DFT results

Crystal & Symmetry & System & Theory & Remark & Calculated band gap [eV] & experiment \\
\hline
Ti$_{3}$ZnN & No. 221 & - & HSE & - & 0.00 & - \\
InAlPAs & No. 25 & - & DD-RSH-CAM & - & 1.86 & - \\
Cu$_{2}$SnS$_{3}$ & No. 44 & (001) biaxial strain, ε = -1% & HSE & doubtful & 0.62 & - \\
LiCuInAlTe$_{4}$ & No. 82 & +3% [110] uniaxial strain, lateral dimensions fixed & GLLB-SC & - & 2.15 & - \\
K2YBiS4 & P2/m & - & DD-PBE0 & - & 3.16 & - \\
Al2B & P-3m1 & - & optB86b-vdW & - & 0.00 & - \\
MnVCo$_{6}$Al$_{4}$ & No. 139 & - & r²SCAN+SOC & doubtful & 0.00 & - \\
ZrTi$_{5}$W$_{2}$Zn$_{4}$ & No. 139 & - & GGA-PBEsol & - & 0.00 & - \\
Si$_{4}$C$_{3}$Ge & No. 121 & +0.5% axial strain in the [110] direction & r²SCAN & - & 0.37 & - \\
HfSi & No. 216 & - & HSE & - & 0.52 & - \\
H2InI3Br2 & P1 & - & GW (G₀W₀@r²SCAN) & - & 4.63 & - \\
CsRbLi$_{2}$Zn$_{2}$O$_{4}$ & No. 21 & -2% axial strain in the [001] direction & DSH & - & 5.82 & - \\
CuAlCl$_{4}$ & No. 82 & - & HSE & - & 4.64 & CuAlCl4 (P-42c): optical gap 4.3 eV (powder, diffuse reflectance edge) \\
Ba2Al4Si3Ge & P-4m2 & - & LDA & - & 0.00 & - \\
LaIn$_{2}$Al & No. 123 & - & HSE12s & - & 0.00 & - \\
Ba$_{2}$Sr$_{2}$AsSbBr$_{2}$ & No. 10 & - & optB88-vdW & - & 1.19 & - \\
wolframite InTaO$_{4}$ & No. 13 & +1% axial strain in the [010] direction & HSE & - & 5.32 & - \\
Be$_{2}$Si$_{2}$P$_{3}$Sb & No. 5 & - & HSE & - & 1.37 & - \\
In$_{3}$Al$_{2}$AsSb$_{4}$ & No. 160 & (0001) biaxial strain, ε = -0.5% & HSE & - & 0.32 & - \\
Zr$_{4}$S$_{7}$Te & No. 160 & - & HSE & - & 0.76 & - \\
Cd$_{2}$Zn$_{2}$S$_{3}$Se & No. 35 & - & LDA & - & 1.03 & - \\
TaTiSi$_{4}$ & No. 12 & lattice parameters set to ZrTiSi$_{4}$ values & LDA & - & 0.00 & - \\
Ag$_{2}$ZnSnTe$_{4}$ & No. 82 & (001) biaxial strain, ε = +0.75% & GW (G₀W₀@HSE06) & - & 0.96 & - \\
NiSi$_{2}$P$_{3}$ & No. 44 & - & HSE & - & 0.00 & - \\
CoRhO$_{4}$ & No. 10 & - & rVV10 & - & 0.00 & - \\
CaSn$_{2}$S$_{3}$ & No. 164 & - & DD-RSH-CAM & - & 0.84 & - \\
In2BiSbS2 & Cm & - & GW (G₀W₀@PBEsol) & - & 1.30 & - \\
BiN$_{2}$F$_{5}$ & No. 71 & - & evGW0@r²SCAN & - & 6.98 & - \\
TiRhAl$_{2}$ & No. 99 & - & HSE & - & 0.00 & - \\
Zn$_{4}$SbPN$_{6}$ & No. 8 & - & WC & - & 1.25 & - \\
TiNbRu$_{2}$ & No. 123 & sheared by +1.2% between the [100] and [001] axes & HSE12 & - & 0.00 & - \\
Si$_{5}$C & No. 156 & lattice parameters set to Ge$_{5}$C values & HSE & - & 0.00 & - \\